Calculated properties

Formula & Symmetry & Case & Functional & Remark & Result & experiment \\
\hline
GeBiSbTe4 & - & point defect Sn_Bi in a sheet, 1/4 substitution & DFT (LDA) & doubtful: the k-mesh, or the interpolation on it, may be too coarse & workfunction 5.14 eV & - \\
(001) scheelite-type EuMoO4 surface & - & 5.8 Å slab & DFT (r2SCAN) & - & surface formation energy 0.58 J/m² & - \\
Sn4SeTe3 & Cmmm, orthorhombic & neutral point defect Se_Te (site 2 of 2), 32 atoms per supercell & DFT (r2SCAN) & - & average outward relaxation of the first-neighbor shell around the defect -0.093 Å; largest atomic shift in the host crystal 0.164 Å & - \\
Mo2Se3Te & P2/m & - & EV93 & - & theoretical lowest direct bandgap 1.148 eV & Mo2Se3Te (alloy, P63/mmc): optical gap 1.42 eV (1 layer, photoluminescence peak) \\